First-principles data

Compound	Space group	System	Functional	Computed E_gap [eV]	experiment
Al5NP2As2	R3m, rhombohedral	-	HSE03	0.55	-
CsRbZrCl6	F-43m	-	DFT (PBE)	3.67	-
HfMo3Te8	Pm, monoclinic	-	optB88-vdW	0.00	-
PdNiGeSi	Pmn2_1, orthorhombic	-2% (001) biaxial strain	DFT (PBE)	0.00	-
CoMnNi	P3m1	on the lattice of CoPtNi	DFT (PBE)	0.00	-
strontium orthoplumbate	Pbam, orthorhombic	+0.75% axial strain in the [100] direction	DFT (PBEsol)	1.44	Sr2PbO4 (Pbam): optical gap 1.75 eV (roughly, at room temperature, by diffuse reflectance, on a powder)
ordered In0.5Ga0.5As	Cm, monoclinic	-	PBE+D3(BJ)	0.00	In0.5Ga0.5As (alloy): band gap 0.8 eV (polycrystal, 100 K, direct, n = 5e16 to 2.5e18 cm-3, photoconductivity)
GaAl2P3	P3m1, trigonal	-	PBE+D3	1.61	-
In2AlAs3	I-4m2	on the lattice of In2AlP3	HSE06 hybrid DFT	1.65	-
MnCoS	F-43m, cubic	P = 6 GPa	RPBE	0.00	-
MgZnSi2N4	P2_1, monoclinic	-0.8% axial strain in the [100] direction	PBE0@PBE	5.91	-
Ga2Al2As3Bi	Pm, monoclinic	-1% axial strain in the [100] direction	DFT (PBE)	0.00	-
WCr2B3	Amm2, orthorhombic	-	r2SCAN meta-GGA	0.00	-
anhydrite (CaSO4)	Cmcm	-1.6% uniaxial strain along [100]	DFT-LDA	6.10	-
Ga3Al3PAs5	P3m1, trigonal	-	HSE06 hybrid DFT	1.90	-
A15 Cr3Ir	-	-	DFT (PBEsol)	0.00	band gap 0 eV (a metal, no gap)